Compound, Symmetry, Theory, Result, observed
Ge7InZr4, "I-4m2, no. 119", DFT-r2SCAN, formation energy per atom -0.59 eV per atom, -
CaAuGaAl2, I4mm, DFT-r2SCAN, interband imaginary permittivity ε″ at 0.5 eV 23; interband imaginary permittivity ε″ at 0.75 eV 14; interband imaginary permittivity ε″ at 1 eV 11; interband imaginary permittivity ε″ at 1.25 eV 16; interband imaginary permittivity ε″ at 1.5 eV 18; interband imaginary permittivity ε″ at 2 eV 27, -
CrMn3, "P-4m2, no. 115", DFT-r2SCAN, magnetic moment on the chromium atom -3.23 Bohr magnetons, -
Al4Ba3Ga4, "Immm, no. 71", DFT-r2SCAN, avg. Bader charge (Ba) 1.19 e; avg. Bader charge (Ga) -1.42 e; avg. Bader charge (Al) 0.53 e, -
MgSnZr, "P4/nmm, no. 129", DFT-r2SCAN, interband imaginary permittivity ε″ at 0.5 eV 35; interband imaginary permittivity ε″ at 0.75 eV 32; interband imaginary permittivity ε″ at 1 eV 28; interband imaginary permittivity ε″ at 1.25 eV 27; interband imaginary permittivity ε″ at 1.5 eV 23; interband imaginary permittivity ε″ at 2 eV 22, -
NiSr4Zn3, "Pmm2, no. 25", DFT-r2SCAN, bare intraband plasma frequency ħω_p 3.53 eV; minimum unscreened plasma energy over polarizations 2.30 eV; ħω of the lowest plasmon 9.69 eV; plasmonic quality factor −ε1/ε2 at 633 nm 0.86; solar absorptance at zero transmittance 34 %; daylight transmission at 10 nm thickness 43 %, -
Ga3RuSr, "C2/m, no. 12", DFT-r2SCAN, interband imaginary permittivity ε″ at 0.5 eV 8.9; interband imaginary permittivity ε″ at 0.75 eV 12; interband imaginary permittivity ε″ at 1 eV 18; interband imaginary permittivity ε″ at 1.25 eV 18; interband imaginary permittivity ε″ at 1.5 eV 16; interband imaginary permittivity ε″ at 2 eV 21, -
Rb2CeSc2Se6, C2/m, r²SCAN+rVV10, ΔE_hull 21 meV/atom; cohesive energy Ec 4.65 eV per atom; volumetric mass density 4.33 g cm⁻³, -
AgCa5Pt2, "I4/mcm, no. 140", DFT-r2SCAN, Fermi-level DOS including spin-orbit effects 0.64 per eV per atom, -
Ni15Ti4Zn, "P4/mmm, no. 123", DFT-r2SCAN, formation energy per atom -0.40 eV per atom, -
Sc6TiRh5, Cmmm, DFT-r2SCAN, "ħω_p 2.99 eV; root-mean-square Fermi velocity 3.91 ×10⁵ m/s; ρ·λ 23.2 ×10⁻¹⁶ Ω m²; minimum plasma frequency 2.70 eV; ωp,max 3.17 eV; ρ0λ along the best axis 20.7 ×10⁻¹⁶ Ω m²", -
AgSb, "C2/m, no. 12", DFT-r2SCAN, Ag 4d projected DOS at the Fermi level (states/eV per Ag atom) 0.048; Sb 5s projected DOS at the Fermi level (states/eV per Sb atom) 0.051; Sb 5p projected DOS at the Fermi level (states/eV per Sb atom) 0.39, -
Bi2O5Te, "Aem2, no. 39", GW (G0W0 from r²SCAN), theoretical bandgap 3.60 eV, band gap 3.21 eV
Cl7TiTl3, "Cm, no. 8", r²SCAN+rVV10, avg. Bader charge (Tl) 0.77 e; avg. Bader charge (Ti) 2.10 e; avg. Bader charge (Cl) -0.63 e, -
UCr2Si2, I4/mmm, DFT-r2SCAN, magnetic moment on the uranium atom 2.25 Bohr magnetons, -
CoMoNi6, "Amm2, no. 38", DFT-r2SCAN, magnetic moment per atom 0.33 μB/atom, -